r2SCAN run on HfZr3S8 (I-42m), P = 1.5 GPa finished: V/N = 20.6 Å³ per atom
PBE+D3(BJ) run on zirconium silicon sulfide (P4/nmm) finished: bulk modulus = 140 GPa; vs lab value: bulk modulus 141 GPa (tetragonal PbFCl-type, high-pressure synchrotron XRD)
EAM (force field) run on WMo3 (P2/m), +4.5% strain along [100], no Poisson relaxation finished: E_strained − E_unstrained = 40.69 meV atom⁻¹, tension-positive uniaxial stress = 17.60 GPa
PBE run on CoCuAl2 (P4/mmm), P = 8 GPa finished: frequency of the lowest Γ-point optical mode (negative values denote imaginary frequencies) = 165.8 cm⁻¹
r2SCAN run on Ni2P (Fm-3m) finished: DOS within ~0.2 eV of EF = 0.772 states/eV per atom, mean Fermi velocity ⟨vF⟩ = 4.782 10⁵ m/s
PET-OMat-S (machine-learned potential) run on NbRu2Mo (P4mm) (remark: without LO-TO splitting) finished: highest-frequency Γ mode without LO–TO splitting = 217 cm⁻¹
PBEsol run on Si2GeSn (Pmm2), biaxial ε∥ = +3%, (001) plane (remark: without LO-TO splitting) finished: highest-frequency Γ mode without LO–TO splitting = 418 cm⁻¹
HSEsol run on BiSbSTe2, sheet finished: theoretical Eg = 1.15 eV
PBEsol run on Cd2Sn2GeO8 (C2/m) finished: average electron effective mass = 0.19 m_0
PBE run on tetragonal perovskite rubidium tantalate finished: frequency of the lowest Γ-point optical mode (negative values denote imaginary frequencies) = 76.87 cm⁻¹, one-third of the trace of the high-frequency dielectric tensor = 5.042, direction-averaged n(0) = 2.245, optical anisotropy Δn (ne − no) = -0.197
PET-OMat-S (machine-learned potential) run on ScIn3O6 (R3), biaxial ε∥ = +1.5%, (0001) plane finished: V/N = 13.1 Å³ per atom
r2SCAN run on Ti5Cr2N7 (C2/m), ordered, space group C2/m, 33% unlike pairs (remark: doubtful: it includes the strain energy of another functional's geometry) finished: energy relative to the C2/m ordering with 38% unlike pairs = -13.87 meV atom⁻¹
r2SCAN run on PtTiN2 (R-3m) finished: DOS within ~0.2 eV of EF = 0.558 states/eV per atom, mean Fermi velocity ⟨vF⟩ = 4.167 10⁵ m/s
LDA run on Pb4Sn2Nb2O13 (Imm2) finished: theoretical min. direct gap = 1.833 eV
HSEsol run on lutetium tantalate (P-4m2) finished: theoretical Eg = 3.79 eV
PBE run on CuAu-I ordered InGaAs2 (P-4m2), +1.5% biaxial strain in the (001) plane, other dimensions held finished: frequency of the lowest Γ-point optical mode (negative values denote imaginary frequencies) = 62.31 cm⁻¹
LDA run on Sn3SiO8 (C2), on the lattice of SiGe3O8 finished: average electron effective mass = 0.37 m_0
PBEsol run on La2MoN2O2 (P-6m2) finished: DOS within ~0.2 eV of EF = 0.274 states/eV per atom, DOS spin polarization near EF = -31.37 %, maximum local spin moment = 0.919 μ_B
rSCAN run on FeB-type YNi, biaxial ε∥ = +0.8%, (001) plane finished: DOS within ~0.2 eV of EF = 0.702 states/eV per atom
r2SCAN run on Ba3SiO (Pm-3m) finished: formation energy = -1.32 eV per atom
PBE run on IrPd3Si4 (Pm) finished: calculated density = 8.663 g/cm3, avg. NN distance rNN = 2.434 angstrom, a-axis lattice constant = 5.604 angstrom, lattice constant b = 3.463 angstrom, lattice constant c = 6.162 angstrom, conventional unit-cell parameter β = 90.28 °
PBE run on SnCd2Se3 (I4/mmm), biaxial ε∥ = -2.4%, (100) plane finished: lattice constant c = 17.02 angstrom, calculated density = 6.582 g/cm3, avg. NN distance rNN = 2.802 angstrom, shortest bond length from Se to its first coordination sphere = 2.766 angstrom, maximum first-shell Se–neighbour separation r_max = 2.935 angstrom, lattice strain Δd/d0 of the (100) planes = 2.406 %
PBEsol run on indium monosulfide, sheet finished: frequency of the lowest Γ-point optical mode (negative values denote imaginary frequencies) = 43.78 cm⁻¹
LDA run on B3AlIn2N6 (P31m) finished: one-third of the trace of the high-frequency dielectric tensor = 6.303, direction-averaged n(0) = 2.510
PET-OMat-S (machine-learned potential) run on cubic lithium bismuthide (Fm-3m), -2.25% axial strain in the [111] direction finished: V/N = 18.6 Å³ per atom
LDA run on GeSSe (P3m1) finished: bulk modulus = 43 GPa
PBE run on Tm3Ni6Ga2 (Im-3m) finished: a-axis lattice constant = 8.816 angstrom
PBEsol run on AgBiO2 (P63/mmc) finished: energy relative to the P4mm phase = -140.1 meV atom⁻¹
PBEsol run on Tl3SbTe3 (R3m), +6.75% shear deformation between [0001] and [11-20] finished: E_strained − E_unstrained = 4.462 meV atom⁻¹, shear stress = 0.618 GPa
LDA run on In3Ga3NAs5 (Pm), +0.8% axial strain in the [001] direction finished: V/N = 22.6 Å³ per atom
HSE06 run on Sb2Se2Te, sheet (remark: doubtful) finished: electron affinity = 4.81 eV
WC run on Hg2SSe (P-4m2), in the Cd2SSe lattice finished: theoretical Eg = 0.00 eV